Computed values

Formula	Space group	System	Functional	Remark	Computed VBM–CBM gap [eV]	measured
Pb7S6Se	C2/m	+2% uniaxial strain along [001]	DFT-PBEsol	doubtful: the gap is so narrow that the bands may be crossed or inverted	0.05	-
cubic AlPt3	-	-0.8% biaxial strain in the (001) plane	r²SCAN+rVV10	-	0.00	-
AlGaIn2O6	R3	+2.4% biaxial strain in the (0001) plane	r²SCAN0	-	4.59	-
fcc copper	-	+3% biaxial strain in the (110) plane, other dimensions held	DFT-PBE	-	0.00	unstrained Cu (Fm-3m): band gap = 0 eV (a metal, no gap)
AlGa6InN8	P-42m	+1.2% biaxial strain in the (001) plane	HSE06@PBE	-	2.48	-
AuC2N2Rb	R-3	-	DFT-PBE	-	3.37	-
AlNbO4 (aluminum niobate)	P-42_1m	-	DFT-r2SCAN	-	3.08	-
beta-GaHO2	-	-	GW (G0W0 from PBE)	-	5.40	GaHO2 (α, Pnma): optical gap = 5.27 eV (direct allowed transition, sol-gel dip-coated film on quartz, UV-VIS absorption)
As2Ga3P	P3m1	+1.5% biaxial strain in the (0001) plane	DFT-r2SCAN	-	0.83	-
2H-Si0.5Ge0.5	-	-2.4% biaxial strain in the (0001) plane, other dimensions held	DFT-PBEsol	-	0.27	Si0.5Ge0.5 (alloy, amorphous): optical gap = 1.45 eV (film, hydrogenated a-Si,Ge:H, about 50 at.% Ge, glow discharge, Tauc plot)
Ni3PdSi4	Pm	-2% uniaxial strain along [001]	DFT-PBEsol	-	0.00	-
Bi3InS3Se3	R3m	-	r²SCAN+D4	-	0.74	-